laitakarite (Bi₄Se₃), under uniaxial strain of -4.5% in the [1-100] direction
functional: r2SCAN+D3(BJ)
volume: 30.4 Å³ per atom
lab value: unstrained Bi4Se3 (R-3m): volume = 30.08 Å³/atom (diffraction)